First-principles data

We ran r2SCAN, harmonic on L12 Ni3Ge (element: Ni) and found that its root-mean-square displacement of Ni along one axis at 298 K by r2SCAN is 0.07 Å. We ran r2SCAN+rVV10 on Ag2ZnI4 (silver tetraiodozincate) [Fd-3m] (element: Ag) and found that its lowest frequency by r2SCAN with dispersion forces among the optical phonons at the zone's centre and the waves that double the cell is 16 cm⁻¹. When SrHfS3 (strontium hafnium sulfide) [R-3] is calculated with DFT (r2SCAN), the bulk modulus is 59 GPa. We ran DFT-PBEsol on scandium beryllium selenide (Sc2Be2Se) [P-6m2] and found that its density is 3.83 g/cm³, its energy above competing phases is 82 meV/atom and its states at Fermi level is 0.57 per eV per atom. We ran r2SCAN+rVV10 on K3BaBi4O12 [Im-3m] and found that its energy of formation is -1.53 eV/atom. We ran DFT (r2SCAN) on Ca2Pd6C [Fm-3m] and found that its volume is 15.7 Å³/atom. We ran DFT (r2SCAN) on iridium platinum beryllium silicide (Ir4Pt4BeSi3) [P-43m] and found that its energy of formation is -0.61 eV/atom. When Y3AgCuAuTe6 [P1] is calculated with AMSET without the carriers' screening of phonons (r2SCAN's bands fitted to HSE06's, with spin-orbit coupling), the mobility of holes at 900 K by AMSET is 26 cm²/(V s), the peak power factor with holes at 900 K by AMSET is 13.2 μW/(cm K²), the Seebeck coefficient with 10¹⁹ holes per cm³ at 900 K by AMSET is 344 μV/K, the peak figure of merit with holes at 900 K for an assumed lattice is 0.63, the mobility of holes at 900 K by AMSET along the second-best axis is 28 cm²/(V s) and the rate at which polar phonons scatter holes in the pure crystal at 900 K is 156.7 per ps. When VIrGe [F-43m] (temperature: 300, grain: 20) is calculated with Boltzmann equation in r2SCAN+rVV10, the mean lattice thermal conductivity at 300 K by the Boltzmann equation in r2SCAN is 35.23 W/(m K), the lattice thermal conductivity in its worst direction at 300 K by the Boltzmann equation in r2SCAN is 35.23 W/(m K), the ratio of the best direction's lattice thermal conductivity to the worst's at 300 K by the Boltzmann equation in r2SCAN is 1.00, the mean width of the phonons, as a share of their frequency, at 300 K by the Boltzmann equation in r2SCAN is 0.32 %, the share of the lattice thermal conductivity that is tunnelling between modes at 300 K by the Boltzmann equation in r2SCAN is 0.66 % and the mean lattice thermal conductivity in r2SCAN with dispersion forces at 300 K in grains of 20 nm is 7.22 W/(m K). We ran DFT (r2SCAN) on terbium titanium oxide (Tb4Ti3O12) [P-1] (remark: 4f moments left out) and found that its net moment is 0.00 μB/atom. We ran hybrid DFT (HSE06) on Sc4Zr3O12 [P-1] and found that its lattice thermal conductivity along a at 300 K by the Boltzmann equation in HSE06 is 3.24 W/(m K), its lattice thermal conductivity along b at 300 K by the Boltzmann equation in HSE06 is 3.52 W/(m K), its lattice thermal conductivity along c at 300 K by the Boltzmann equation in HSE06 is 3.35 W/(m K), its free path beyond which half of the heat is carried at 300 K by the Boltzmann equation in HSE06 is 39.4 nm, its mean lattice thermal conductivity with one isotope of each element at 300 K by the Boltzmann equation in HSE06 is 3.45 W/(m K) and its share of the heat-carrying phonons' scattering that is by four-phonon collisions at 300 K by the Boltzmann equation in HSE06 is 14.5 %. We ran DFT (r2SCAN) on SrGe3Si4 [Cm] and found that its density is 4.08 g/cm³, its energy above competing phases is 160 meV/atom, its cohesive energy is 4.07 eV/atom and its states at Fermi level is 0.14 per eV per atom. We ran DFT (r2SCAN) on cadmium vanadium oxide (CdV4O11) [Cmcm] and found that its net moment is 0.00 μB/atom. When YOs2 intermetallic [Fd-3m] is calculated with DFT (r2SCAN), the energy of formation is -0.28 eV/atom. In experiments on YOs2 (P63/mmc), the formation enthalpy is -74.4 kJ/mol, or -0.257 eV/atom (powder, direct synthesis calorimetry at 1473 K). We ran DFT-PBEsol on YTe3 [Cmcm] and found that its logarithmic mean energy of the phonons that couple is 11.7 meV and its product of λ and the phonons' mean square energy is 60 meV². We ran isotropic Eliashberg theory in r2SCAN on zinc gallium oxide (Zn3GaO4) [I-42m] and found that its superconducting temperature by isotropic Eliashberg theory is 0.0 K.